Q: What does DFT-PBEsol give for Ag2CdS2SiTe2 (Fmm2)?
A: The E_f is -0.25 eV atom⁻¹.

Task: estimate the DFT (LDA) result for cristobalite-type BPO4 (I-4) (at 8 GPa).
Answer: V/N 9.1 Å3/atom
Experiment gives BPO4 (I-4) at ambient pressure a volume of 10.38 Å³/atom (diffraction).

Task: estimate the DFT-r2SCAN result for AuCu2Zn (P4/mmm).
Answer: V/N 13.5 Å3/atom

Task: estimate the PET-OMat-S (machine-learned potential) result for N6Ta3TiZr2 (R32).
Answer: V/N 11.0 Å3/atom